CsCl-type cobalt monoaluminide, [111] axis strained uniaxially by -1% | EAM (force field) | volume: 10.9 Å³/atom
monoclinic Zr2HfO6 (No. 5), [001] axis strained uniaxially by -1% | DFT-PBE | volume: 25.3 Å³/atom
KLiTe2 (P63/mmc), at 1.5 GPa | DFT-PBE | volume: 33.0 Å³/atom
MgPdGa6 (P4/mmm) | MS2 | volume: 18.0 Å³/atom
tetragonal Ru2TaTi (No. 123) | AM05 | volume: 14.7 Å³/atom
monoclinic Ti3MgSr4O10 (No. 8) | MACE-MPA-0 (machine-learned potential) | volume: 14.4 Å³/atom
orthorhombic Ni3Pt3Fe2 (No. 65), [010] axis strained uniaxially by -3% | EAM (force field) | volume: 12.1 Å³/atom
monoclinic GeSi2N4 (No. 9) | GFN1-xTB (tight binding) | volume: 10.9 Å³/atom
rutile titanium(IV) oxide, [001] axis strained uniaxially by -1.6% | Buckingham (force field) | volume: 10.0 Å³/atom [experimental value: unstrained TiO2 (P42/mnm): volume = 10.40 Å³/atom (diffraction)]
rhombohedral ordered ScIn0.5Al0.5O3 (No. 146) | AM05 | volume: 11.1 Å³/atom
tetragonal Co4MgO5 (No. 119) | PET-OMat-S (machine-learned potential) | volume: 12.3 Å³/atom
monoclinic InPS2Te2 (No. 5) | PBE+D3(BJ) | volume: 29.3 Å³/atom
cubic SnH2 (No. 225) | DFT-PBE | volume: 13.0 Å³/atom
hexagonal CuSrSb (No. 194), [0001] axis strained uniaxially by -1% | DFT-PBE | volume: 26.4 Å³/atom
tetragonal ordered Zn2Sn0.5Si0.5O4 (No. 82), biaxially strained by -1% in the (110) plane | rigid-ion Morse (force field) | volume: 12.3 Å³/atom
hexagonal SnSi2 (No. 191) | GFN1-xTB (tight binding) (remark: doubtful: it relaxed to a cell whose proportions differ from the given one's by over 8%) | volume: 17.1 Å³/atom
cubic BiNbBaNaO6 (No. 216), pressure: 12 GPa | DFT-r2SCAN | volume: 13.7 Å³/atom
tetragonal InTlAs2 (No. 123) | DFT-PBEsol | volume: 24.0 Å³/atom
cubic perovskite cadmium metatitanate | MACE-MPA-0 (machine-learned potential) | volume: 11.8 Å³/atom [experimental value: volume = 10.55 Å³/atom (diffraction)]
hexagonal trititanium aluminide (No. 194), [0001] axis strained uniaxially by -0.5% | DFT-PBEsol | volume: 16.1 Å³/atom [experimental value: unstrained Ti3Al (P63/mmc): volume = 16.72 Å³/atom (300 K, diffraction)]
monoclinic NiCoMn2 (No. 10), biaxially strained by -1.2% in the (001) plane | SevenNet-0 (machine-learned potential) | volume: 10.5 Å³/atom
HfPd5 (F-43m) | SevenNet-0 (machine-learned potential) | volume: 16.5 Å³/atom
LaLuAl2O6 (Fm-3m) | DFT-PBEsol | volume: 10.3 Å³/atom
rhombohedral ZnBeS2 (No. 160), biaxially strained by +3% in the (0001) plane | PBE+U | volume: 18.2 Å³/atom